Task: estimate the PBEsol result for tetragonal strontium titanium oxide Sr2Ti2O5 (space group P4/mmm).
Answer: magnetic moment per atom 0.0 Bohr magnetons per atom

Q: What does r2SCAN+rVV10 give for monoclinic Li2CeI2Cl4 (space group C2/m)?
A: The atomic volume is 29 Å³ per atom.

Task: estimate the HSE06 result for orthorhombic Li(NH3)I (space group Cmc21).
Answer: calculated minimum direct energy gap 5.09 eV

Q: What does r²SCAN give for orthorhombic Si3N4 (space group Pnma)?
A: The TDDFT reflectance at 58.4 nm is 31.8 %, the TDDFT reflectance at 30.4 nm is 0.97 %, the attenuation length at a wavelength of 58.4 nm from time-dependent DFT is 6.4 nm and the attenuation length at a wavelength of 30.4 nm from time-dependent DFT is 28.1 nm.

Task: estimate the r²SCAN result for tetragonal intermetallic Lu2Pd2In (space group P4/mbm).
Answer: flat-surface absorptance averaged over the solar spectrum 37 %, plasmonic quality factor −ε_1/ε_2 at 633 nm 0.44, optical reflectivity at a wavelength of 633 nm 57 %, daylight transmittance at a film thickness of 10 nm 32 %, difference in %R between polarizations (λ = 633 nm) 12 points and imaginary part of the interband dielectric function averaged over 800–2500 nm 44.1

Task: estimate the r²SCAN result for MnPd2Zn (space group I4/mmm).
Answer: formation energy -0.6 eV/atom

Q: What does r²SCAN give for rhombohedral scandium selenide Sc2Se3 (space group R3m)?
A: The magnetic moment per atom is 0.0 Bohr magnetons per atom.

Task: estimate the r²SCAN result for cubic ordered Na1.5Li1.5AlF6 (space group Ia-3d).
Answer: atomic volume 11 Å³ per atom
When it is measured, the volume is 11.13 Å³/atom (diffraction).